DFT results

crystal; symmetry; system; functional; result; measured
ordered MoS0.25Se1.75; P3m1; -; HSE06@PBE; computed smallest direct gap 1.362 eV; -
Ni6FeMn; P4/mmm; ε_biax = +3.6% in the (110) plane, all other strains zero; MEAM (force field); "energy relative to the unstrained cell 34.62 meV/atom; mean in-plane stress, positive in tension 12.46 GPa"; -
Nb5CN4; R-3m; -; DFT-PBE; "density 8.103 g/cm³; mean distance to the nearest neighbour 2.201 Å; lattice constant a 3.136 Å; lattice constant c 38.44 Å; mean distance from the Nb site to its 6 nearest neighbours 2.219 Å"; -
hafnium orthosilicate; F-43m; -; DFT-PBE; "lowest optical phonon at the zone centre (negative if imaginary) 52.38 cm⁻¹; mean electronic relative permittivity 2.233"; HfSiO4 (phase not stated): electronic permittivity 3.8
PdSe2O5; C2/c; -3% biaxial strain in the (010) plane; DFT (LDA); volume 12.5 Å³ per atom; unstrained PdSe2O5 (C2/c): volume 14.49 Å³/atom (193 K, diffraction)
Bi4AuSn4Cu; C2; -; PBE+D3(BJ); density of states within about 0.2 eV of the Fermi level 0.509 states/eV per atom; -
Al2PCl; P3m1; lattice fixed to that of Ga2PCl; rev-vdW-DF2; "mean distance to the nearest neighbour 2.502 Å; mean distance from the Al site to its 3 nearest neighbours 2.509 Å"; -
rock-salt LaSe; Fm-3m; -; DFT (LDA); bulk modulus 84 GPa; bulk modulus 74 GPa
lithium metaarsenite; R-3m; lattice fixed to that of LiSbO2; MACE-MPA-0 (machine-learned potential); "elastic constant C11 146.2 GPa; elastic constant C12 35.83 GPa; elastic constant C13 13.30 GPa; elastic constant C33 98.86 GPa; elastic constant C44 6.41 GPa"; -
ordered GaTe0.5S0.5; R-3m; -; DFT (LDA); volume 20.8 Å³ per atom; -
PbAs2O6; P-31m; -; DFT-PBEsol; volume 12.7 Å³ per atom; -
rock-salt strontium telluride; -; ε_biax = -1.2% in the (111) plane; DFT-PBEsol; "energy relative to the unstrained cell 1.897 meV/atom; mean in-plane stress, positive in tension -0.710 GPa"; -